First-principles data

Q: What does r2SCAN+rVV10 give for Cs7O2I3 [Cmmm]?
A: The mass density is 4.60 g/cm3, the energy relative to competing phases is 47 meV/atom and the cohesive energy per atom is 2.79 eV per atom.

Q: What does hybrid DFT (HSE06) give for monoclinic germania [P2/m]?
A: The cell volume per atom is 9.6 A^3/atom.
Measurements on GeO2 (P42/mnm) find a volume of 9.23 Å³/atom (diffraction).

Q: What does DFT (r2SCAN) give for the tetragonal AgCu₂PSe₄ (121) surface [I4̄] (remark: may be polar)?
A: The surface energy is 0.31 J m⁻².

Q: What does r2SCAN+rVV10 give for TlSe-type thallium indium ditelluride?
A: The cell volume per atom is 33.0 A^3/atom.
In the lab, TlInTe2 (I4/mcm) shows a volume of 32.28 Å³/atom (diffraction).

Task: estimate the r2SCANh result for monoclinic O₉Sr₃W₂ [C2].
Answer: calculated bandgap energy 4.08 eV

Task: estimate the DFT-PBEsol result for β-silicon nitride [P6₃/m] (temperature: 300, grain: 20).
Answer: c-axis lattice thermal conductivity at room temperature (BTE, PBEsol) 253.24 W m⁻¹ K⁻¹
In experiments on it, the thermal conductivity is 180 W/(m K) (β, along c, from thermal diffusivity).

Task: estimate the r2SCAN+rVV10 result for rhombohedral PtS₄Sn [R3̄m].
Answer: mass density 5.77 g/cm3, energy relative to competing phases 33 meV/atom and cohesive energy per atom 4.12 eV per atom

Task: estimate the r2SCAN, with independent particles result for monoclinic B₂Ir₂Nb [C2/m].
Answer: extinction coefficient k of the film at 193 nm 2.14, thin-film refractive index (n) at λ = 193 nm 2.00 and thickness for OD 3 at 193 nm 49 nm

Task: estimate the G0W0 from r2SCAN result for monoclinic Au₅Si₃ [C2/m] (start: r²SCAN).
Answer: inelastic lifetime τ of 2 eV electrons in the G0W0 approximation 13.3 fs, single-shot GW inelastic MFP of excited electrons at 2 eV 8.1 nm, τ_h at 2 eV (G₀W₀) 11.9 fs, hole IMFP at 2 eV (G0W0) 4.1 nm and single-shot GW inelastic MFP of excited electrons at 5 eV 1.8 nm

Task: estimate the hybrid DFT (HSE06) result for orthorhombic GaMnN₂ [Pna2₁].
Answer: calculated smallest direct gap 1.06 eV

Task: estimate the HSEsol result for pyrite-type magnesium ditelluride (remark: without LO-TO splitting).
Answer: highest-frequency Γ mode without LO–TO splitting 228 cm-1

Q: What does r2SCAN+rVV10 give for the (210) surface of BiTe [Fm-3m]?
A: The workfunction is 4.04 eV.

Q: What does hybrid DFT (HSE06) give for cubic ammonium fluorosilicate [Fm3̄m]?
A: The calculated smallest direct gap is 9.08 eV.

Q: What does r2SCAN+rVV10 give for rhombohedral Cs₂NaPt₃RhTe₆ [R3̄m]?
A: The B_0 is 35 GPa.

Task: estimate the r2SCAN+U result for Mg4VO5 [I4/m] (temperature: 300, grain: 20).
Answer: four-phonon contribution to the total scattering rate of heat-carrying phonons at room temperature (BTE, r2SCAN+U) 6.0 % and r2SCAN+U BTE phonon MFP at 50% thermal conductivity accumulation at room temperature 71.6 nm

Task: estimate the DFT (r2SCAN) result for the titania-B (001) surface.
Answer: surface energy 0.62 J m⁻²
Experiment gives TiO2 (rutile, P42/mnm) a mean surface energy of 2.2 J/m² (calorimetry).